First-principles data

Within MACE-MPA-0+D3(BJ) (machine-learned potential), AlAs$_{2}$In$_{3}$Sb$_{2}$ in P$\bar{4}$m2 (under uniaxial strain of +2.4% in the [100] direction) is found to have a mean atomic volume of 30 A^3/atom.
GaNi$_{9}$Sc$_{2}$ in P4/mmm ((001)-plane biaxial strain: -1.2%) was studied in HSE06 hybrid DFT (remark: doubtful: the cells may be in different spin or electronic states, so their differences needn't come from the stated change), where its mean atomic volume equals 12 A^3/atom.
Within EAM (force field), Co$_{5}$NiPt$_{4}$ in P3m1 is found to have a mean atomic volume of 13 A^3/atom.
Within DFT (PBEsol), Co3Cu2Pd2Ni in P-4m2 is found to have a mean atomic volume of 12 A^3/atom.
Within r2SCAN meta-GGA, Te$_{4}$Ti$_{3}$ in R$\bar{3}$ ((0001)-plane biaxial strain: -1%) is found to have a mean atomic volume of 29 A^3/atom.
Ga$_{2}$Ir$_{2}$Mg in P4/mbm (under 6 GPa pressure) was studied in OFR2, where its mean atomic volume equals 14 A^3/atom.
In3Ga4AlSb8 in Pm was studied in DFT (PBEsol), where its mean atomic volume equals 31 A^3/atom.
Hf5Fe in C2/m (+1.5% uniaxial strain along [001]) was studied in r2SCAN meta-GGA, where its mean atomic volume equals 20 A^3/atom.
Al$_{2}$Ga$_{2}$MgO$_{8}$Zn in Imm2 was studied in DFT (PBEsol), where its mean atomic volume equals 10 A^3/atom.
Within MACE-MPA-0 (machine-learned potential), GeHf$_{2}$O$_{8}$Sn in Cmmm is found to have a mean atomic volume of 12 A^3/atom.
Within DFT (PBEsol), Nb$_{5}$Ti$_{2}$ in R$\bar{3}$m is found to have a mean atomic volume of 17 A^3/atom.
CsCl-type AsU was studied in r2SCAN meta-GGA, where its mean atomic volume equals 22 A^3/atom. In the lab, AsU (Fm-3m) shows a volume of 23.96 Å³/atom (diffraction).
Within DFT (PBEsol), AlBN$_{2}$ in P3m1 ((0001)-plane biaxial strain: +0.75%) is found to have a mean atomic volume of 8 A^3/atom.
Within PET-OMat-S (machine-learned potential), CoNb$_{4}$W$_{5}$ in P4/mmm is found to have a mean atomic volume of 16 A^3/atom.
Within r2SCAN meta-GGA, Ta4Mn in I4/m is found to have a mean atomic volume of 17 A^3/atom.
Within HSE06 hybrid DFT, AuBr$_{2}$ClK$_{2}$Rb$_{2}$ in P2/m ((001)-plane biaxial strain: +2.4%) is found to have a mean atomic volume of 40 A^3/atom.